Calculated properties

Formula, Space group, System, Theory, Atomic volume [A^3/atom], measured
scandium orthotantalate, I-4m2, +1.5% uniaxial strain along [100], PBEsol, 13.2, -
IrCoGe2, P2_1, -, PBEsol, 13.4, -
W2MoN3, R3, -, PET-MAD-S 1.6 (machine-learned potential), 11.8, -
NbMnB4, Pmmm, -, PBE, 8.6, -
copper(I) orthovanadate, I-42m, +1% uniaxial strain along [100], PBE, 11.9, -
Al2PAs, R3m, +1% biaxial strain in the (0001) plane, GFN1-xTB (tight binding), 21.8, -
hcp calcium metal, -, started as Cmcm, PET-OMat-S (machine-learned potential), 42.4, "Ca (Fm-3m): volume 43.93 Å³/atom (298 K, diffraction)"
GaAlP2, Pmc2_1, -1.2% uniaxial strain along [001], GFN1-xTB (tight binding), 21.8, -